Simulation summary

Cd2AsI (R3m), on the lattice of Cd2AsBr by PBE+D3(BJ) -> mean distance to the nearest neighbour 2.656 Å, mean distance from the I site to its 4 nearest neighbours 3.038 Å
LiBr (F-43m) by SevenNet-0 (machine-learned potential) -> volume 26 Å³ per atom [lab value: LiBr (Fm-3m): volume = 20.81 Å³/atom (diffraction)]
Cd4SSeTe2 (Pm), at 2 GPa by PBEsol -> volume 30 Å³ per atom
Sc3AlO6 (R3) by PBEsol (remark: doubtful) -> mean electron effective mass 2.54 electron masses
PbCaZr2O6 (P4/mmm) by HSE06@PBE -> theoretical smallest direct gap 4.524 eV
Fe6PtCo (P4/mmm), +1.5% biaxial strain in the (110) plane by PBEsol -> volume 12 Å³ per atom
GaAl2P2Sb (Imm2) by vdW-DF -> lowest optical phonon at the zone centre (negative if imaginary) 75.02 cm⁻¹
hexagonal-diamond Ge, +1.6% uniaxial strain along [11-20] by r²SCAN -> volume 23 Å³ per atom [lab value: unstrained Ge (Fd-3m): volume = 22.63 Å³/atom (diffraction)]
Li4SrSe2Br2 (P4/mmm), +1.5% uniaxial strain along [110], other dimensions held by PBE -> mean electron effective mass 0.45 electron masses
KNbO3 (P4mm) by MACE-MPA-0+D3(BJ) (machine-learned potential) -> formation energy -2.7 eV per atom [lab value: KNbO3 (orthorhombic perovskite, Amm2): formation enthalpy = -1336 kJ/mol (powder, 298 K, oxide melt solution calorimetry with thermochemical cycle)]
TaSSe (P63mc), at 1 GPa by r2SCAN+D3(BJ) -> volume 20 Å³ per atom
ordered Mg0.5Zn0.5O (R-3m), +2.4% uniaxial strain along [0001] by PBE -> mean electron effective mass 0.25 electron masses